{"compound": "LaCoGe", "space_group": "P213", "system": "(110) surface, no spin", "method": "r2SCAN", "work function Φ [eV]": 2.73}
{"compound": "CsBa11Th4Au24Zn8", "space_group": "Cmmm", "method": "r2SCAN", "magnetization M [μB per atom]": 0.00}
{"compound": "Be₂GaGeSiN₅", "space_group": "C222₁, No. 20", "method": "r2SCAN", "r2SCAN electronic dielectric constant": 4.74}
{"compound": "Y₅Ru₃", "space_group": "P6₃/mcm, No. 193", "method": "PBEsol", "density ρ [g cm⁻³]": 6.96, "formation energy with respect to competing phases [meV per atom]": 26, "Fermi-level density of states [per eV per atom]": 0.79}
{"compound": "LaScPd", "space_group": "Amm2, No. 38", "system": "NM calculation", "method": "r2SCAN", "heat of formation [eV per atom]": -0.54}
{"compound": "PbZrO₃", "space_group": "P2₁/c, No. 14", "method": "r2SCAN", "V/N [Å3/atom]": 15.4, "lab value": "PbZrO3 (Pbam): volume = 14.27 Å³/atom (100 K, diffraction)"}
{"compound": "NaTaOCl4", "space_group": "C2", "method": "r2SCAN+rVV10", "density ρ [g cm⁻³]": 3.86, "formation energy with respect to competing phases [meV per atom]": 14, "E_coh [eV per atom]": 4.60}
{"compound": "Rb₂Ir₂PtGe₃", "space_group": "Cmcm, No. 63", "method": "r2SCAN", "magnetization M [μB per atom]": 0.00}
{"compound": "Al₃CrVSiO₁₂", "space_group": "P1̄, No. 2", "method": "r2SCAN", "heat of formation [eV per atom]": -2.71}
{"compound": "Y₂Ti(AsF₆)₄F₆", "space_group": "C2/m, No. 12", "method": "r2SCAN", "weighted surface energy γ̄ (Wulff shape) [J/m2]": 0.12, "fraction of the Wulff shape covered by the predominant {hkl} family [%]": 54, "Wulff shape flatness": 2.85, "elongation ratio of the Wulff shape": 1.32, "E_f of a 5 nm nanoparticle [eV per atom]": -2.882}
{"compound": "SrZr₃N₄", "space_group": "C2/m, No. 12", "method": "r2SCAN", "density ρ [g cm⁻³]": 6.56, "formation energy with respect to competing phases [meV per atom]": 72, "E_coh [eV per atom]": 6.45, "Fermi-level density of states [per eV per atom]": 0.23}
{"compound": "CaTaO3", "space_group": "Pnma", "system": "(011) surface", "method": "r2SCAN", "remark": "perhaps lowered by a distortion", "E_surf [J/m2]": 1.10}
{"compound": "Ba₂HfS₆", "space_group": "P2₁, No. 4", "system": "NM calculation", "method": "r2SCAN+rVV10", "density ρ [g cm⁻³]": 4.44, "E_coh [eV per atom]": 4.99}
{"compound": "Ba₄Mn₄CrO₄(SO₄)₇", "space_group": "P3, No. 143", "method": "r2SCAN+U", "remark": "the magnetic order is undecided", "magnetization M [μB per atom]": 0.00}
{"compound": "CaHgC₄", "space_group": "P6/mmm, No. 191", "method": "r2SCAN+rVV10", "remark": "with most of the surface rearranged", "elongation ratio of the Wulff shape": 1, "Wulff shape flatness": 3.26, "weighted surface energy γ̄ (Wulff shape) [J/m2]": 0.95, "E_f of a 5 nm nanoparticle [eV per atom]": -0.044}
{"compound": "OsTeS", "space_group": "P213", "method": "HSE06", "computed smallest direct band-gap energy E_g,dir [eV]": 1.12, "computed E_g^SOC [eV]": 0.64}
{"compound": "MnSiN₂", "space_group": "Pna2₁, No. 33", "method": "r2SCAN", "B_0 [GPa]": 193}
{"compound": "EuBr₂", "space_group": "Pa3̄, No. 205", "method": "HSE06", "computed VBM–CBM gap [eV]": 3.38}
{"compound": "Ca₆Ga₂As₂Se₅", "space_group": "R3̄m, No. 166", "system": "neutral missing Se atom, Se-rich regime", "method": "r2SCAN+rVV10", "E_f [eV]": 5.13}
{"compound": "AcRuO3", "space_group": "Pnma", "system": "neutral O vacancy", "method": "r2SCAN", "change in net magnetic moment per vacancy [μ_B]": 0.00}
{"compound": "Tl2TiF6", "space_group": "R-3m", "method": "r2SCAN", "heat of formation [eV per atom]": -2.98}
{"compound": "Cs₂AgVTe₄", "space_group": "Fddd, No. 70", "method": "r2SCAN+rVV10", "elastic shear modulus [GPa]": 4.2, "tensile modulus [GPa]": 11.6}
{"compound": "CsBa3Mg7Al9N16", "space_group": "P1", "system": "(130) surface", "method": "r2SCAN", "remark": "may be polar", "E_surf [J/m2]": 1.23}
{"compound": "Ni3Nb7O20", "space_group": "Cmmm", "system": "(100) surface", "method": "r2SCAN", "IP [eV]": 5.15}